Calculated properties

According to DFT-r2SCAN, cubic NbRh<sub>3</sub> (Pm-3m) has an α<sub>V</sub>/3 at 300 K of 7.9 ppm/K, a mean coefficient of linear thermal expansion from 300 to 1000 K of 8.3 ppm/K, a fully quasi-harmonic thermal expansion coefficient at 300 K of 8.3 ppm/K, an electronic part of the thermal expansion of 0.1 ppm/K, a Grüneisen parameter γ at 300 K of 2.33 and a thermal pressure coefficient at 300 K of 6.4 MPa/K.
According to DFT-r2SCAN, β-TaON (P21/c) has an α<sub>V</sub>/3 at 300 K of 4.3 ppm/K, a mean coefficient of linear thermal expansion from 300 to 1000 K of 5.5 ppm/K, a fully quasi-harmonic thermal expansion coefficient at 300 K of 4.4 ppm/K, a Grüneisen parameter γ at 300 K of 1.35, a thermal pressure coefficient at 300 K of 3.7 MPa/K and a ΔV<sub>ZP</sub>/V<sub>static</sub> of 0.56 % of volume.
According to DFT-r2SCAN, cubic iron germanide has an α<sub>V</sub>/3 at 300 K of 18.6 ppm/K, a fully quasi-harmonic thermal expansion coefficient at 300 K of 20.0 ppm/K, an electronic part of the thermal expansion of 0.1 ppm/K, a Grüneisen parameter γ at 300 K of 1.95, a thermal pressure coefficient at 300 K of 5.8 MPa/K and a ΔV<sub>ZP</sub>/V<sub>static</sub> of 0.74 % of volume.
According to DFT-r2SCAN, ε-Cu<sub>3</sub>Sn (Pmmn) has an α<sub>V</sub>/3 at 300 K of 19.2 ppm/K, a fully quasi-harmonic thermal expansion coefficient at 300 K of 22.0 ppm/K, a Grüneisen parameter γ at 300 K of 2.42, a thermal pressure coefficient at 300 K of 6.9 MPa/K, a ΔV<sub>ZP</sub>/V<sub>static</sub> of 0.54 % of volume and a V(300 K) of 14.29 A^3/atom. Measurements on Cu3Sn (Pmmn) find a linear thermal expansion coefficient of 19 10⁻⁶/K (orthorhombic Cu3Ti type) and a volume of 14.05 Å³/atom (diffraction).
According to DFT-r2SCAN, calciotantite (CaTa<sub>4</sub>O<sub>11</sub>) has an α<sub>V</sub>/3 at 300 K of 4.4 ppm/K, a mean coefficient of linear thermal expansion from 300 to 1000 K of 5.5 ppm/K, a fully quasi-harmonic thermal expansion coefficient at 300 K of 4.6 ppm/K, a Grüneisen parameter γ at 300 K of 1.02, a thermal pressure coefficient at 300 K of 2.5 MPa/K and a ΔV<sub>ZP</sub>/V<sub>static</sub> of 0.54 % of volume.
According to DFT-r2SCAN, hexagonal Bi<sub>2</sub>Ge<sub>3</sub>O<sub>9</sub> (P6<sub>3</sub>/m) has an α<sub>V</sub>/3 at 300 K of 4.5 ppm/K, a mean coefficient of linear thermal expansion from 300 to 1000 K of 5.5 ppm/K, a fully quasi-harmonic thermal expansion coefficient at 300 K of 4.6 ppm/K, a Grüneisen parameter γ at 300 K of 0.31, a thermal pressure coefficient at 300 K of 0.65 MPa/K and a ΔV<sub>ZP</sub>/V<sub>static</sub> of 0.48 % of volume.
According to DFT-r2SCAN, alpha-strontium phosphate has an α<sub>V</sub>/3 at 300 K of 15.7 ppm/K, a fully quasi-harmonic thermal expansion coefficient at 300 K of 18.0 ppm/K, a Grüneisen parameter γ at 300 K of 1.91, a thermal pressure coefficient at 300 K of 4.3 MPa/K, a ΔV<sub>ZP</sub>/V<sub>static</sub> of 0.81 % of volume and a V(300 K) of 13.03 A^3/atom. When Sr3(PO4)2 (R-3m) is measured, the volume is 12.76 Å³/atom (300 K, diffraction).
According to DFT-r2SCAN, cubic ordered ZnSe<sub>0.25</sub>S<sub>0.75</sub> (P-43m) has an α<sub>V</sub>/3 at 300 K of 7.5 ppm/K, a mean coefficient of linear thermal expansion from 300 to 1000 K of 8.3 ppm/K, a fully quasi-harmonic thermal expansion coefficient at 300 K of 7.8 ppm/K, a Grüneisen parameter γ at 300 K of 0.89, a thermal pressure coefficient at 300 K of 1.7 MPa/K and a ΔV<sub>ZP</sub>/V<sub>static</sub> of 0.50 % of volume.
According to DFT-r2SCAN, alumotantite (aluminum tantalate) has an α<sub>V</sub>/3 at 300 K of 4.5 ppm/K, a mean coefficient of linear thermal expansion from 300 to 1000 K of 6.0 ppm/K, a fully quasi-harmonic thermal expansion coefficient at 300 K of 4.6 ppm/K, a Grüneisen parameter γ at 300 K of 1.21, a thermal pressure coefficient at 300 K of 3.5 MPa/K and a ΔV<sub>ZP</sub>/V<sub>static</sub> of 0.69 % of volume.
According to DFT-r2SCAN, cubic ordered Zr<sub>0.125</sub>Ti<sub>0.875</sub>N (Fm-3m) has an α<sub>V</sub>/3 at 300 K of 8.0 ppm/K, a mean coefficient of linear thermal expansion from 300 to 1000 K of 9.5 ppm/K, a fully quasi-harmonic thermal expansion coefficient at 300 K of 8.3 ppm/K, an electronic part of the thermal expansion of 0.1 ppm/K, a Grüneisen parameter γ at 300 K of 2.07 and a thermal pressure coefficient at 300 K of 6.7 MPa/K.
According to DFT-r2SCAN, orthorhombic ScFe<sub>6</sub>Ga<sub>6</sub> (Immm) has an α<sub>V</sub>/3 at 300 K of 13.5 ppm/K, a mean coefficient of linear thermal expansion from 300 to 1000 K of 14.4 ppm/K, a fully quasi-harmonic thermal expansion coefficient at 300 K of 14.5 ppm/K, an electronic part of the thermal expansion of 0.1 ppm/K, a Grüneisen parameter γ at 300 K of 1.70 and a thermal pressure coefficient at 300 K of 4.7 MPa/K.
According to DFT-r2SCAN, monoclinic ordered In<sub>0.125</sub>Al<sub>0.875</sub>N (Cm) has an α<sub>V</sub>/3 at 300 K of 3.2 ppm/K, a mean coefficient of linear thermal expansion from 300 to 1000 K of 5.0 ppm/K, a fully quasi-harmonic thermal expansion coefficient at 300 K of 3.3 ppm/K, a Grüneisen parameter γ at 300 K of 0.80, a thermal pressure coefficient at 300 K of 1.9 MPa/K and a ΔV<sub>ZP</sub>/V<sub>static</sub> of 0.78 % of volume.